Simulation summary

Crystal, Symmetry, experiment, Functional, Remark, Volume per atom [Å^3/atom]
cubic Cu3Ti, Pm-3m, -, EAM (force field), -, 13
Ta4NbPt, Amm2, -, MACE-MPA-0 (machine-learned potential), -, 18
tetragonal InY5Te4, I4/m, -, PET-OMAD-S (machine-learned potential), -, 28
HfSn2Se6, R-3, -, HSE06+D3, -, 27
SnAs, P63/mmc, -, r²SCAN, -, 24
tetragonal Pd2PrSi2, I4/mmm, -, r²SCAN, not the ground state; doubtful: the cell isn't fully relaxed, 18
tetragonal AlGa2InP4, P-42m, -, GGA-PBEsol, -, 21
monoclinic Ga2Si2O7, P21/c, -, r2SCAN+D3(BJ), -, 11
cubic MnK2H6, Fm-3m, -, r²SCAN, -, 15
Co2Ni2Cu, P-3m1, -, GGA-PBEsol, -, 11
Ag4CuS2, R-3m, -, GGA-PBEsol, -, 17
monoclinic Pd4VTi, C2/m, -, SevenNet-0 (machine-learned potential), -, 15
tetragonal Pb2Ca2TeS3, I4/mmm, -, MS0, -, 27
monoclinic Al4InAsSbP3, Cm, -, HSE06, -, 23
AuSn3Sb, P21/c, -, PET-OMAD-S (machine-learned potential), -, 27
hexagonal Sn2Ta, P6422, Sn2Ta (Fddd): volume 22.04 Å³/atom (diffraction), GGA-PBEsol, -, 20
Hf3NbAl2, P-3m1, -, r2SCAN+D3(BJ), -, 19
TaNbGa, Fmm2, -, r²SCAN, -, 17
orthorhombic Ga2Pd2GdSi, Cmmm, -, PET-OMat-S (machine-learned potential), -, 18
tetragonal Ag2Au3, P4/m, -, r²SCAN, -, 17
tetragonal InAu8, I4/mmm, -, PET-MAD-S 1.6 (machine-learned potential), -, 18
orthorhombic RhMo2Ta3, Cmmm, -, r²SCAN, -, 16
tetragonal Cs2GeI4, I4/mmm, -, GGA-PBEsol, -, 45
tetragonal CoScC2, P4/nmm, -, HSE06, -, 10